{"formula": "CdZnSe2", "sg": "P-4m2", "case": "-1% biaxial strain in the (001) plane", "xc": "r²SCAN0", "computed VBM–CBM gap [eV]": 2.75, "observed": "unstrained CdZnSe2 (alloy, F-43m): band gap 2.1 eV (experimental value quoted from Adachi's 2009 compilation)"}
{"formula": "BeZn3Se4", "sg": "Pm, no. 6", "xc": "DFT (LDA)", "computed VBM–CBM gap [eV]": 1.55}
{"formula": "YRu2Ge2", "sg": "I4/mmm, no. 139", "xc": "DFT (LDA)", "computed VBM–CBM gap [eV]": 0.00}
{"formula": "AlB7N8", "sg": "P3m1, no. 156", "case": "+1% biaxial strain in the (0001) plane", "xc": "DFT-PBEsol", "computed VBM–CBM gap [eV]": 3.07}
{"formula": "Cu2AgZn", "sg": "P4/mmm, no. 123", "case": "on the lattice of Pd2AgZn", "xc": "DFT-HSE06", "computed VBM–CBM gap [eV]": 0.00}
{"formula": "KRbLi2Cd2O4", "sg": "Cm, no. 8", "xc": "r²SCAN+D3(BJ)", "computed VBM–CBM gap [eV]": 1.73}
{"formula": "Ga6P3As2Sb", "sg": "P-4m2, no. 115", "xc": "PBEsol+D3", "computed VBM–CBM gap [eV]": 0.57}
{"formula": "TiMoSi", "sg": "Fmmm", "case": "on the lattice of ZrMoSi", "xc": "DFT-HSE06", "computed VBM–CBM gap [eV]": 0.00}